First-principles data

compound; symmetry; system; observed; theory; remark; result
rock-salt InN; Fm-3m; on the lattice of ScN; unstrained InN (wurtzite, P63mc): band gap = 0.7 eV (298 K, approximate); DFT (PBE); -; calculated min. direct gap 1.833 eV
MgIn3; Pm-3m; on the lattice of NaIn3; -; MACE-MPA-0 (machine-learned potential); -; incompressibility 25 GPa
Ge; Im-3m; at 0.5 GPa; Ge (4-coordinated, Fd-3m) at ambient pressure: bulk modulus = 75 GPa; GFN1-xTB (tight binding); -; incompressibility 108 GPa
HfZrC2; R-3m; under an applied pressure of 5 GPa; -; DFT (PBE); -; "cell parameter a 3.286 Å; c 16.09 Å; crystal density 9.725 g/cm³; average distance from each atom to its closest neighbor 2.318 Å; shortest Zr–X distance (X in the first shell) 2.334 Å; maximum distance from Zr to its first-shell neighbors 2.334 Å"
ZnCdSeTe; P3m1; +1% equibiaxial strain in (11-20); -; Stillinger-Weber (force field); -; "elastic strain energy 1.695 meV per atom; mean in-plane stress (negative in compression) 0.961 GPa"
W2CGe; P63/mmc; -; -; MACE-MPA-0 (machine-learned potential); -; "C44 87.17 GPa; isotropic Poisson ratio (VRH) 0.339; polycrystalline longitudinal sound velocity 4.824 km s⁻¹; polycrystalline shear wave velocity 2.382 km s⁻¹; Debye temperature ΘD from the average sound velocity 338.7 K"
SrInPb; Pnma; -; -; PBE+D3(BJ); -; cell volume per atom 31.8 A^3/atom
hafnium zirconate (HfZrO4); Pmmn; -1.5% equibiaxial strain in (001); -; PBE0@PBE; -; calculated band-gap energy 7.10 eV
D8₈ Mn5Si3; -; -; ordered moment = 2.3 μB (for Mn, the largest of the sites' moments); vdW-DF-C09; -; "DOS near EF (about ±0.4 eV) 1.185 states/eV per atom; largest local spin magnetic moment μ_spin 0.009 Bohr magnetons"
Ge2SeTe; -; 2D sheet; -; r2SCAN meta-GGA; doubtful; conduction-band effective mass 0.57 m₀
Al2Ru; P-3m1; in the unit cell of Al2Cu; -; PET-OMAD-S (machine-learned potential); -; minimum optical phonon frequency ω_min at the Γ point (imaginary modes negative) 164.5 cm-1
gold monobromide (AuBr); P63mc; -; AuBr (phase not stated): formation enthalpy = -0.0726 eV/atom (298 K); optB88-vdW; doubtful: it includes the strain energy of another functional's geometry; enthalpy of formation -0.03 eV per atom
Na2AlBC2; P-6m2; -; -; PET-MAD-S 1.6 (machine-learned potential); without LO-TO splitting; highest Γ-point phonon frequency 989 cm-1
titania (TiO2); P6222; -; TiO2 (anatase, I41/amd): smallest direct gap = 3.98 eV (experiment quoted from earlier work); DFT (PBEsol); -; calculated min. direct gap 3.323 eV
TiNbN2; P-6m2; in the unit cell of TiMoN2; -; DFT (PBEsol); -; "average distance from each atom to its closest neighbor 2.133 Å; average distance from the Nb site to its 6 nearest neighbors 2.167 Å"
CdZnSnO4; Pmma; +1.5% uniaxial strain along [001]; -; SevenNet-l3i5 (machine-learned potential); -; "elastic strain energy 1.015 meV per atom; tension-positive uniaxial stress 1.625 GPa"